Calculated properties

barite-type barium chromate by PBE0 -> V/N 15.6 Å³ per atom; vs measured: volume = 15.38 Å³/atom (diffraction)
T′-neodymium cuprate by revPBE+D3 (remark: without LO-TO splitting) -> maximum zone-center phonon frequency (no LO-TO splitting) 506 cm-1; vs measured: highest zone-centre phonon = 511 cm⁻¹ (tetragonal T' structure, single crystal, infrared reflectivity)
rubidium antimonide RbSb (P2<sub>1</sub>2<sub>1</sub>2<sub>1</sub>, #19) by RPBE -> calculated E<sub>gap</sub> 0.58 eV; vs measured: band gap = 0.88 eV
Eu3In2P4 (Pnnm) by r2SCAN+D4 -> magnetic moment 2.33 μB per atom
gamma′-tetrairon nitride by DFT (r2SCAN) -> V/N 10.9 Å³ per atom; vs measured: Fe4N (P-43m): volume = 10.89 Å³/atom (diffraction)
rhombohedral bismuth selenide by BEEF-vdW, Reuss's bound, as under hydrostatic pressure -> bulk modulus B 12 GPa; vs measured: bulk modulus = 32.9 GPa (powder, equation-of-state fit)
zirconium tin sulfide ZrSnS<sub>3</sub> (Pnma, #62) by r2SCANh -> E<sub>form</sub> -1.31 eV atom⁻¹
orthorhombic LuFeO3 (Pnma) by revPBE+D3 -> E<sub>form</sub> -2.36 eV atom⁻¹
HT-lithium cobalt oxide by HSEsol -> calculated E<sub>gap</sub> 4.21 eV
Rb<sub>2</sub>CO<sub>3</sub> (rubidium carbonate) (P2<sub>1</sub>/c, #14) by r2SCANh -> a-axis lattice constant 5.855 angstrom, unit cell dimension b 10.025 angstrom, c-axis lattice parameter 7.394 angstrom, lattice angle β 98.19 deg
InHg<sub>7</sub>S<sub>6</sub>Cl<sub>5</sub> (P-1, #2) by hybrid DFT (HSE06) -> calculated minimum direct band gap 2.57 eV
CaB3O3(OH)5·4H2O (P21/c) by BLYP -> V/N 9.1 Å³ per atom
Cs<sub>2</sub>W<sub>3</sub>O<sub>12</sub>Te (P6<sub>3</sub>, #173) by r2SCAN0 -> bulk modulus B 59 GPa
CsCl-type ammonium chloride (P-43m, #215) by DFT (r2SCAN) -> E<sub>form</sub> -0.66 eV atom⁻¹; vs measured: NH4Cl (solid, Pm-3m): formation enthalpy = -75.23 kcal/mol (298 K)
Mg<sub>10</sub>Si<sub>3</sub>O<sub>18</sub>H<sub>4</sub> (Pnn2, #34) by DFT (PBEsol) -> bulk modulus B 144 GPa; vs measured: Mg10Si3O18H4 (superhydrous phase B, Pnnm): bulk modulus = 132.2 GPa (300 K, Birch-Murnaghan fit, pressure derivative fixed at 5.8, in situ X-ray diffraction)
CsSCN (Pnma) by DFT (r2SCAN) -> E<sub>form</sub> -0.56 eV atom⁻¹; vs measured: formation enthalpy = -50 kcal/mol (298 K, thiocyanate)